Simulation summary

When ZrCo3Si4 [Pmm2] is calculated with GGA-PBE, the density is 6.079 g/cm³, the mean distance to the nearest neighbour is 2.383 Å, the lattice constant a is 3.827 Å, the lattice constant b is 5.731 Å, the lattice constant c is 4.737 Å and the mean distance from the Co site to its first shell of neighbours is 2.632 Å.
When NiCuSe2S2 [P2/m] (+0.5% uniaxial deformation along [001]) is calculated with GGA-PBE, the volume is 17.8 Å³/atom.
When Al2SeS [Pmn21] is calculated with RPBE, the hole mass (harmonic mean over directions) is 0.781 m_e.
We ran PBEsol+D3(BJ) on alpha-B6O (+1.6% uniaxial deformation along [1-100]) (remark: doubtful) and found that its hole mass (harmonic mean over directions) is 0.535 m_e.
When SnSSe (alloy, P-3m1) is measured, the band gap is 1.59 eV (nanostructure, diffuse reflectance). When SnSSe [P6_3mc] ((0001) in-plane biaxial strain of -0.8%) is calculated with B3PW91, the computed band gap is 1.64 eV.
When Rb2O6BrCl [Cm] is calculated with GGA-PBEsol, the mean electron mass is 0.84 m_e.
When ordered Hf0.5Zr0.5O2 [Pc] (+1% biaxial strain in (001), no Poisson relaxation) is calculated with GGA-PBEsol, the hole mass (harmonic mean over directions) is 1.742 m_e, the energy relative to the unstrained cell is 3.237 meV/atom and the mean in-plane stress, positive in tension is 5.143 GPa.
When NaI [Fm-3m] (+1% biaxial strain in the (111) plane, other dimensions held) is calculated with GGA-PBEsol, the hole mass (harmonic mean over directions) is 0.755 m_e, the energy relative to the unstrained cell is 0.737 meV/atom and the mean in-plane stress, positive in tension is 0.367 GPa.